Computed values

Calculations on Sn2Ba3SbO9 (P-3m1, no. 164) with r2SCAN, for the best-conducting or the mean polarisation yield a photon energy at which transitions between bands give an ε2 of 1 for the best-conducting or the mean polarisation of 5.14 eV and an energy of the lowest plasmon for the best-conducting or the mean polarisation of 1.53 eV.
With r²SCAN, we obtain for ZnHgRbF6 (P4_2/mmc, no. 131) a shear modulus of 27 GPa and a Young's modulus of 73 GPa.
With r²SCAN, we obtain for Sc19Zr8N26 (Fm-3m) a volume of 11.8 Å³/atom.
Measurements on ZnP2 (phase not stated) find a formation enthalpy of -24.3 kcal/mol, or -0.351 eV/atom (298 K). Calculations on zinc diphosphide (ZnP2) (Pna2_1, no. 33) with r2SCANh yield a formation energy of -0.34 eV/atom.
With Meep, on r2SCAN with the gap of HSE06, we obtain for ordered Hf0.5Ti0.5Ta0.5Nb1.5O4N2 (P2_1, no. 4) an efficiency of a flat lens's zone at 532 nm of 79 %.
With GGA-PBEsol, we obtain for Zn2Ag7Pd2Ru4Ge3 (P4/mmm, no. 123) a calculated band gap of 0.00 eV.
In experiments on AgBiS2 (alloy, Fm-3m), the band gap is 0.79 eV (photothermal deflection spectroscopy). With HSE, we obtain for AgBiS2 (P3121) a calculated least direct gap of 1.91 eV and a calculated band gap with spin-orbit coupling of 1.03 eV.
Calculations on RhRbTe2 (P6_3/mmc, no. 194) with PBEsol, with HSE06's band energies yield an electron mobility along c, where the crystal is tetragonal, trigonal or hexagonal of 200 cm²/(V s).
With r²SCAN, we obtain for TlPbZrTaO6 (R3m) a formation energy of -2.57 eV/atom.
With r²SCAN, we obtain for the (21-31) surface of CaNd3Sc4Te8 (R3m) a surface energy of 0.63 J/m2.
Calculations on In3Ga4Sb3Te6 (F222) with HSE yield a strength of the strongest infrared line in HSE06 of 315 km/mol per formula unit, a strength per volume of all the infrared lines in HSE06 of 4.19 km/mol per Å³, a share of the strongest infrared line in the strength of all, in HSE06 of 14 % and a highest vibration at Γ, without the longitudinal shift, in HSE06 of 232 cm⁻¹.
Calculations on Be12SiB6 (Pmm2) with GGA-PBEsol yield a formation energy of -0.01 eV/atom.
With a learned potential, on a structure that the potential relaxed and DFT didn't, we obtain for ordered Zn2SbI0.5Br0.5 (I-42m, no. 121) a volume by a learned potential, on a structure that it relaxed and DFT didn't of 28.97 Å³ per atom, a formation energy by a learned potential, on a structure that it relaxed and DFT didn't of -0.340 eV per atom and an energy above rivals by a learned potential, on a structure that it relaxed and DFT didn't of 55 meV per atom.
In the lab, CoPt (P4/mmm) shows an ordered moment of 1.7 μB (for Co, on a powder) and a net moment of 1.2 μB/atom. With r²SCAN, we obtain for L10 CoPt (P4/mmm) a largest atomic moment of 2.20 μB, a magnetisation of 1.07 T, a size of the spin polarisation at Fermi level of 59 % and a lead of parallel spins over the best other order of 25 meV per magnetic atom.
With r2SCAN+rVV10, we obtain for the (172) surface of Ga3GeSbAs2 (Pmn21) a surface energy of 0.83 J/m2.
With r²SCAN, we obtain for Hf8AgNdCa2Ba4O24 (P1, no. 1) a density of 8.11 g/cm³ and an energy above competing phases of 40 meV/atom.